Calculated properties

- V₂NiBr₆ [P3̄1m]: r2SCAN density 4.49 g/cm³, energy above competing phases -1 meV/atom, cohesive energy 3.54 eV/atom
- Yb3S2F4 [I4/mmm]: PBE density 7.67 g/cm³, energy above competing phases -97 meV/atom, cohesive energy 4.79 eV/atom, states at Fermi level 1.97 per eV per atom
- Nd₂O₂Te [I4/mmm]: PBE volume 21.6 Å³/atom; vs expt.: volume = 20.75 Å³/atom (diffraction)
- Ti₂LuB₂O [Cmmm]: PBE formation energy -1.46 eV/atom
- Ga₂CaTe₄ [I4̄]: r²SCAN+rVV10 net magnetic moment 0.00 μB/atom
- NH₄FeF₄ [I4̄c2]: r²SCAN+rVV10 net magnetic moment 0.00 μB/atom
- MnAs₂O₅ [P1]: TASK calculated excess of the least direct gap over the band gap in TASK 0.03 eV
- FeSbO2F2 [C2/c]: r²SCAN+U net magnetic moment 0.00 μB/atom
- Bi₂AgMnNa₃ [C2]: r²SCAN+rVV10 largest altermagnetic splitting 0.23 eV, mean altermagnetic splitting 0.051 eV, lead of the best altermagnetic order over the best other 2.8 meV per magnetic atom
- Pb3O4 [Pbam]: HSE06 calculated least direct gap 2.45 eV
- AlOsMn [P3m1]: r2SCAN volume 13.5 Å³/atom
- In₂ZnAt₄ [P2₁]: HSE06 calculated band gap 2.15 eV
- FeCaCsTe₃ [Cmcm]: r2SCAN density 4.45 g/cm³, energy above competing phases 53 meV/atom, cohesive energy 3.42 eV/atom
- NiMnS2 [Pna21]: r²SCAN+rVV10 density 3.96 g/cm³, energy above competing phases 78 meV/atom, cohesive energy 4.36 eV/atom
- NaNbWO6 [R3]: r2SCAN electronic permittivity by r2SCAN 3.67
- TiLuSbO₆ [P312]: r2SCAN electronic permittivity by r2SCAN 4.42